According to rMS-RPBEl, a (100)-oriented surface of tetragonal K4H3F (I4/mmm, tetragonal) (13.7 Å film) has a theoretical band gap Eg of 3.17 eV.
According to HSE06 hybrid DFT, a (100)-oriented surface of tetragonal TiPd3 (I4/mmm, tetragonal) (3.9 Å film) has an electron work function of 4.63 eV.
Experimentally, bulk Ti2In5 (P4/mbm) has a band gap of 0 eV (metallic, no gap). At the HSEsol level, a (100)-oriented surface of tetragonal Ti2In5 (P4/mbm, tetragonal) (9.9 Å film) shows a theoretical band gap Eg of 0.00 eV.
At the PET-MAD-S 1.6 (machine-learned potential) level, rhombohedral MgZr2N (R3m, rhombohedral) (remark: without LO-TO splitting) shows a top zone-centre optical mode of 496 cm⁻¹.
According to HSE06 hybrid DFT, a (100)-oriented surface of monoclinic BaSF (C2/m, monoclinic) (8.8 Å film) has an E_surf of 0.62 J m⁻².
According to HSE12s, tetragonal MoSn2O6 (P42/mnm, tetragonal) has a theoretical E_gap (HOMO-LUMO) of 2.030 eV and a largest on-site spin moment of 1.292 μ_B.
At the SevenNet-l3i5 (machine-learned potential) level, orthorhombic Ga2GeO5 (Cmcm, orthorhombic) shows a formation enthalpy of -1.72 eV atom⁻¹.
According to MS0, a (010)-oriented surface of orthorhombic SnPtO4 (Cmmm, orthorhombic) (9.9 Å film) (remark: doubtful: it includes the strain energy of another functional's geometry) has an E_surf of 1.23 J m⁻².
At the HISS level, a (10-11)-oriented surface of rhombohedral Nb3N2 (R-3c, rhombohedral) (4.3 Å film) (remark: doubtful: it includes the strain energy of another functional's geometry) shows an E_surf of 2.51 J m⁻².
At the r2SCAN meta-GGA level, monoclinic Sc4TaNb3O16 (C2, monoclinic) shows an E_onset (α = 10 μm⁻¹) of 4.225 eV, a R(589 nm) of 16.14 %, a n at 589 nm of 2.343, an absorption index k at 589 nm of 0.000, a n at 193 nm of 2.248 and an absorption index k at 193 nm of 1.575.
At the PET-MAD-S 1.6 (machine-learned potential) level, the V_Ga^{0} defect (site 5 of 5) in triclinic In2Ga5Sb7 (P1, triclinic) (28-atom cell, from the pure elements) shows an energy of formation of 2.38 eV.
According to DFT (PBEsol), PdSe2 (Pa-3) has a Voigt-Reuss-Hill Poisson ratio ν_VRH of 0.385, a longitudinal acoustic velocity (polycrystalline average) of 4.135 km s⁻¹, an aggregate shear-wave velocity VS of 1.786 km s⁻¹ and a Debye temperature from elastic constants of 223.6 K.